DFT results

When BeCd₄Zn₃Te₈ (Pm, No. 6) is calculated with LDA, the volume per atom is 29.0 Å³ per atom.

We ran HSE06 on a freestanding sheet of zinc tungsten oxide (ZnWO₄) (+2% biaxial strain in its plane) and found that its valence band maximum below the vacuum level is 8.76 eV.

When a freestanding sheet of Y₂C₂IBr is calculated with LDA (remark: doubtful: the k-mesh, or the interpolation on it, may be too coarse), the electronic DOS in a window of about ±0.2 eV centered on the Fermi energy is 0.302 states/eV per atom.

We ran LDA on SnPb₃ (P3m1, No. 156) (at 0.5 GPa) (remark: doubtful) and found that its DOS at E_F is 0.222 states/eV per atom.

When iron palladium (FePd) (R-3m, No. 166) is calculated with PBE, the electronic DOS in a window of about ±0.2 eV centered on the Fermi energy is 0.910 states/eV per atom, the average band velocity magnitude at E_F is 3.729 10⁵ m/s, the near-E_F spin polarization is -69.11 % and the largest atomic spin magnetic moment is 2.918 μ_B. In the lab, FePd (P4/mmm) shows an ordered moment of 3.01 μB (powder, for Fe, neutron diffraction at room temperature).

We ran GW (G0W0 from PBE) on Ca₂Cl₃Br (P-6m2, No. 187) and found that its theoretical VBM–CBM gap is 6.67 eV.

When BAl₂As₃ (P3m1, No. 156) is calculated with HSE06@PBE, the theoretical E_g^dir is 1.105 eV.

We ran PBEsol on gallium(III) nitride (GaN) and found that its minimum optical phonon frequency ω_min at the Γ point (imaginary modes negative) is 136.4 cm-1 and its average electronic part of the relative permittivity is 5.902. Experimentally, GaN (P63mc) has an electronic permittivity of 5.35.

We ran WC on ScGaMgO4 (R3m) and found that its electron band mass is 0.41 m_0.

When Hf3ZrS8 (P-3m1) (on the lattice of Hf3TiS8) is calculated with HSE06, the theoretical VBM–CBM gap is 1.49 eV.

When Zn5S2SeTe2 (F222) is calculated with LDA, the volume per atom is 22.6 Å³ per atom.

When gold (Au) (I4/mmm, No. 139) is calculated with PBEsol+SOC, the electronic DOS in a window of about ±0.2 eV centered on the Fermi energy is 0.290 states/eV per atom and the average band velocity magnitude at E_F is 13.38 10⁵ m/s.

We ran PBE on Ti₃CN₂ (P-3m1, No. 164) (+0.5% biaxial strain in the (0001) plane) and found that its volume per atom is 9.8 Å³ per atom.

When TaHf₂NbGe₄ (Pmmm, No. 47) (on the lattice of TaHf2NbSi4) is calculated with PBEsol, the average distance from each atom to its closest neighbor is 2.624 Å and the avg. NN distance at the Ge site (12 neighbors) is 2.868 Å.

We ran PBEsol on Pt₃CoSi₄ (P2₁/m, No. 11) (+2% biaxial strain in the (010) plane) and found that its electronic DOS in a window of about ±0.4 eV centered on the Fermi energy is 0.269 states/eV per atom, its strain energy E_s is 8.837 meV per atom and its mean biaxial stress (tension positive) is 4.878 GPa.

When Ba2CaWS6 (I4/m) is calculated with HSE06@PBE, the theoretical VBM–CBM gap is 1.21 eV.

We ran PBE on MnFePt2 (I-4m2) and found that its magnetic moment is 0.14 μ_B/atom.

We ran PET-OMat-S (machine-learned potential) on LaAlTa₂S₈ (Cm, No. 8) (-3% biaxial strain in the (001) plane) and found that its strain energy E_s is 13.36 meV per atom and its mean biaxial stress (tension positive) is -2.901 GPa.

We ran SevenNet-0 (machine-learned potential) on CaAl₂Si₂ (P-3m1, No. 164) (+2% biaxial strain in the (0001) plane) and found that its strain energy E_s is 3.691 meV per atom and its mean biaxial stress (tension positive) is 1.377 GPa.

When PbSi₄C₅ (R3m, No. 160) is calculated with PET-OMat-S (machine-learned potential), the minimum optical phonon frequency ω_min at the Γ point (imaginary modes negative) is 73.34 cm-1.

We ran PBEsol on WMnCo₂P₂ (Pmn2₁, No. 31) (+3% biaxial strain in the (100) plane) and found that its magnetic moment is 0.60 μ_B/atom.

We ran LDA on MnNi₃ (Pm-3m, No. 221) (-1.6% biaxial strain in the (110) plane) and found that its volume per atom is 10.1 Å³ per atom. In the lab, unstrained MnNi3 (Pm-3m) shows a volume of 11.60 Å³/atom (diffraction).

We ran SevenNet-0 (machine-learned potential) on GeSi4C4Sn (P3m1) (+1.6% biaxial strain in the (11-20) plane) and found that its strain energy E_s is 5.576 meV per atom and its mean biaxial stress (tension positive) is 4.104 GPa.

We ran MACE-MPA-0 (machine-learned potential) on BaSrZr₂S₆ (P-6m2, No. 187) and found that its minimum optical phonon frequency ω_min at the Γ point (imaginary modes negative) is -101.5 cm-1.